Computed values

CO₂ (P4₂/mnm, No. 136) (at 1 GPa) was studied in revTPSS, where its conduction-band effective mass equals 0.73 m0. V2WSiGe5 (P1) was studied in PBEsol, where its DOS near EF (about ±0.2 eV) equals 0.490 states/eV per atom. Within r2SCAN, ordered GaAs₀.₈₇₅Sb₀.₁₂₅ (R3, No. 146) is found to have an average volume per atom of 21.7 Å3/atom. Sb2S3 (R-3c) (at 1.5 GPa) was studied in r2SCAN, where its average volume per atom equals 25.9 Å3/atom. Experimentally, Sb2S3 (Pnma) at ambient pressure has a volume of 24.37 Å³/atom (diffraction). Bi₂Te₃ (I4₁md, No. 109) was studied in PBEsol, where its reflectivity R(λ = 589 nm) equals 52.63 %, its refractive index n (λ = 589 nm) equals 4.700, its imaginary part of the refractive index at 589 nm equals 2.683, its refractive index n (λ = 193 nm) equals 1.035 and its imaginary part of the refractive index at 193 nm equals 1.683. Experimentally, Bi2Te3 (R-3m) has a refractive index of 9 (at 15000 nm). Within SevenNet-0 (machine-learned potential), Bi₄SnS₇ (Cm, No. 8) (-4.5% uniaxial strain along [100], other dimensions held) is found to have a ΔE vs. the undeformed cell of 6.116 meV/atom and an axial stress under uniaxial loading (tensile positive) of -1.647 GPa. Within PET-OMat-S (machine-learned potential), Pb₄CaSe₅ (I4/m, No. 87) is found to have a bulk modulus of 46 GPa. C₆H₁₀F₆N₂Si (P2/c, No. 13) (at 4 GPa) was studied in r2SCAN+rVV10, where its conduction-band effective mass equals 1.71 m0.